Calculated properties

Sc<sub>4</sub>NiPt<sub>3</sub>Sb<sub>4</sub> [P-43m]; PBEsol; longitudinal wave velocity of the polycrystalline aggregate: 4.790 km s⁻¹; v<sub>t</sub> (polycrystal): 2.629 km s⁻¹; elastic-constant Debye temperature T<sub>D</sub>: 319.6 K
RbYTe<sub>2</sub> [R3m]; PBEsol; lowest ω<sub>opt</sub>(Γ) (< 0 if imaginary): 63.58 1/cm; direction-averaged optical dielectric constant: 6.775; direction-averaged n(0): 2.603
ZrAlZn [I4mm]; PET-MAD-S 1.6 (machine-learned potential); enthalpy of formation: -0.3 eV per atom
TlAlPAs [Cc]; r²SCAN; hole effective mass (harmonic mean over directions): 0.148 m_0
TiTa<sub>2</sub>C<sub>3</sub> [Immm]; LDA; enthalpy of formation: -0.8 eV per atom
In<sub>2</sub>Se [P-3m1]; PBEsol; enthalpy of formation: -0.3 eV per atom
NiPt3 [Pm-3m], on the lattice of TaPt3; r2SCAN+rVV10; net spin moment: 0.5 μB/atom
TiSe<sub>2</sub> [P6<sub>3</sub>mc], (0001) plane strained biaxially by +1.6%; rVV10; lowest ω<sub>opt</sub>(Γ) (< 0 if imaginary): 20.54 1/cm
CsKOsO<sub>4</sub> [I-4]; HISS+SOC; calculated electronic band gap: 3.3 eV
Ir<sub>2</sub>PtZn<sub>4</sub> [Cmmm]; SevenNet-l3i5 (machine-learned potential); cell volume per atom: 16 A^3/atom
palmierite-type Ba<sub>3</sub>Nb<sub>2</sub>O<sub>8</sub>, (0001) plane strained biaxially by -1.6%; TASK; calculated electronic band gap: 6.0 eV
In2Al5Sb7 [R3m]; AM05 (remark: doubtful: it includes the strain energy of another functional's geometry); enthalpy of formation: -0.1 eV per atom
Be2CdZn2S5 [R3m], +3% biaxial strain in the (11-20) plane, other dimensions held; MACE-MPA-0 (machine-learned potential); lowest ω<sub>opt</sub>(Γ) (< 0 if imaginary): 43.27 1/cm
CsCl-type LiPd, (111) plane strained biaxially by +2%; PET-MAD-S 1.6 (machine-learned potential); strain energy: 4.585 meV atom⁻¹; average of the two in-plane principal stresses (tension taken as positive): 2.800 GPa
GaAl<sub>3</sub>N<sub>4</sub> [C2/m], at a pressure of 4 GPa; HSE06; calculated minimum direct energy gap: 5.047 eV [measured: Al0.75Ga0.25N (alloy, wurtzite, P63mc): band gap 5.25 eV (film, 300 K, deep-UV photoluminescence)]
Zr6ZnAg [Pm-3]; MACE-MPA-0 (machine-learned potential) (remark: without LO-TO splitting); highest optical phonon frequency at Γ: 146 1/cm